DFT results

Task: estimate the r2SCAN result for Ni<sub>3</sub>Cd<sub>2</sub>Ga (P4/mmm, tetragonal).
Answer: density of states within about 0.2 eV of the Fermi energy 0.501 states/eV per atom

Q: What does PBE give for Zr<sub>2</sub>Ga<sub>3</sub>Al<sub>3</sub> (I-4m2, tetragonal) (+1.6% (001) biaxial strain)?
A: The density of states within about 0.2 eV of the Fermi energy is 0.279 states/eV per atom.

Q: What does r2SCAN give for PbZnSSe (P4/mmm, tetragonal)?
A: The density of states within about 0.2 eV of the Fermi energy is 0.185 states/eV per atom and the mean carrier speed at the Fermi energy is 7.216 10⁵ m/s.

Task: estimate the PBEsol result for a nanosheet of WMoTe<sub>4</sub> (biaxially strained in plane by +4%) (remark: doubtful).
Answer: density of states within about 0.2 eV of the Fermi energy 0.215 states/eV per atom

Q: What does GFN1-xTB (tight binding) give for SnSi<sub>3</sub>C<sub>2</sub>Ge<sub>2</sub> (Pmm2, orthorhombic) (+3% (001) biaxial strain) (remark: doubtful: it relaxed to a cell whose proportions differ from the given one's by over 8%)?
A: The density of states within about 0.2 eV of the Fermi energy is 0.199 states/eV per atom, the strain energy is 14.99 meV/atom and the mean in-plane normal stress in the tension-positive convention is 4.820 GPa.

Task: estimate the PBE result for RuCoPdSi<sub>6</sub> (I4mm, tetragonal) (+2.4% (110) biaxial strain).
Answer: density of states within about 0.2 eV of the Fermi energy 0.418 states/eV per atom, strain energy 7.782 meV/atom and mean in-plane normal stress in the tension-positive convention 3.739 GPa

Q: What does PBEsol give for L12 Ni<sub>3</sub>Fe?
A: The density of states within about 0.2 eV of the Fermi energy is 0.758 states/eV per atom, the spin polarization near the Fermi level is -58.88 % and the maximum local spin moment is 2.829 Bohr magnetons.
When Ni3Fe (Pm-3m) is measured, the ordered moment is 2.97 μB (for Fe, neutron diffraction).

Task: estimate the PBE result for InGa2Bi3 (P3m1) (+1.6% biaxial strain in the (0001) plane).
Answer: density of states within about 0.2 eV of the Fermi energy 0.135 states/eV per atom, strain energy 3.564 meV/atom and mean in-plane normal stress in the tension-positive convention 1.038 GPa

Q: What does PBEsol give for LaZn<sub>2</sub> (P6/mmm, hexagonal)?
A: The density of states within about 0.2 eV of the Fermi energy is 0.825 states/eV per atom and the mean carrier speed at the Fermi energy is 4.042 10⁵ m/s.

Task: estimate the PBEsol result for ε-Ti<sub>2</sub>N.
Answer: density of states within about 0.2 eV of the Fermi energy 0.477 states/eV per atom

Task: estimate the LDA result for MnFe<sub>3</sub> (Pm-3m, cubic) (remark: doubtful).
Answer: density of states within about 0.2 eV of the Fermi energy 1.075 states/eV per atom, mean carrier speed at the Fermi energy 2.323 10⁵ m/s, spin polarization near the Fermi level -43.01 % and maximum local spin moment 3.007 Bohr magnetons

Q: What does PBE give for Ga<sub>2</sub>AlNSb<sub>2</sub> (I-4m2, tetragonal) (fixed Ga<sub>2</sub>AlNAs<sub>2</sub> cell)?
A: The density of states within about 0.2 eV of the Fermi energy is 0.271 states/eV per atom.

Q: What does AM05 give for KNi<sub>2</sub>Se<sub>2</sub> (I4/mmm, tetragonal) (+2% (001) biaxial strain)?
A: The density of states within about 0.2 eV of the Fermi energy is 1.098 states/eV per atom, the strain energy is 3.136 meV/atom and the mean in-plane normal stress in the tension-positive convention is 1.240 GPa.

Task: estimate the LAK result for CaS3 (Pmm2) (at 1 GPa) (remark: doubtful).
Answer: density of states within about 0.2 eV of the Fermi energy 0.148 states/eV per atom

Task: estimate the rSCAN result for SnGe (R-3m, rhombohedral).
Answer: density of states within about 0.2 eV of the Fermi energy 0.160 states/eV per atom

Q: What does PBEsol give for Ti<sub>3</sub>Nb (Imm2, orthorhombic) (-3% (100) biaxial strain)?
A: The density of states within about 0.2 eV of the Fermi energy is 1.252 states/eV per atom and the mean carrier speed at the Fermi energy is 2.791 10⁵ m/s.

Q: What does r2SCAN give for L10 NiFe (P4/mmm, tetragonal) (-1.5% (001) biaxial strain)?
A: The density of states within about 0.2 eV of the Fermi energy is 0.562 states/eV per atom, the mean carrier speed at the Fermi energy is 5.441 10⁵ m/s, the spin polarization near the Fermi level is -52.92 %, the maximum local spin moment is 2.864 Bohr magnetons, the strain energy is 4.682 meV/atom and the mean in-plane normal stress in the tension-positive convention is -4.826 GPa.
In the lab, unstrained Fe0.5Ni0.5 (alloy, Fm-3m) shows an ordered moment of 2.6 μB (for Fe, neutron diffraction and magnetometry).

Task: estimate the r2SCAN result for BeCu2 (Fd-3m).
Answer: density of states within about 0.2 eV of the Fermi energy 0.448 states/eV per atom

Q: What does PBEsol give for β-LiAl (Fd-3m, cubic) (+1.5% (001) biaxial strain)?
A: The density of states within about 0.2 eV of the Fermi energy is 0.178 states/eV per atom, the mean carrier speed at the Fermi energy is 5.654 10⁵ m/s, the strain energy is 1.201 meV/atom and the mean in-plane normal stress in the tension-positive convention is 0.961 GPa.

Task: estimate the AM05 result for HfTiVN3 (P3m1) (+1.6% biaxial strain in the (10-10) plane, other dimensions held).
Answer: density of states within about 0.2 eV of the Fermi energy 0.496 states/eV per atom, strain energy 10.60 meV/atom and mean in-plane normal stress in the tension-positive convention 10.46 GPa

Task: estimate the PW91 result for HfZrVO6 (P3m1).
Answer: density of states within about 0.2 eV of the Fermi energy 0.344 states/eV per atom, spin polarization near the Fermi level 100 % and maximum local spin moment 1.057 Bohr magnetons

Q: What does SCAN give for Ca2CuO3 (Immm) (+1.2% shear strain between [001] and [100])?
A: The density of states within about 0.2 eV of the Fermi energy is 0.115 states/eV per atom.

Task: estimate the r2SCAN result for TaWTe<sub>4</sub> (P-6m2, hexagonal).
Answer: density of states within about 0.2 eV of the Fermi energy 0.483 states/eV per atom

Q: What does PBE give for HgZnS<sub>2</sub> (R-3m, rhombohedral)?
A: The density of states within about 0.2 eV of the Fermi energy is 0.292 states/eV per atom and the mean carrier speed at the Fermi energy is 4.120 10⁵ m/s.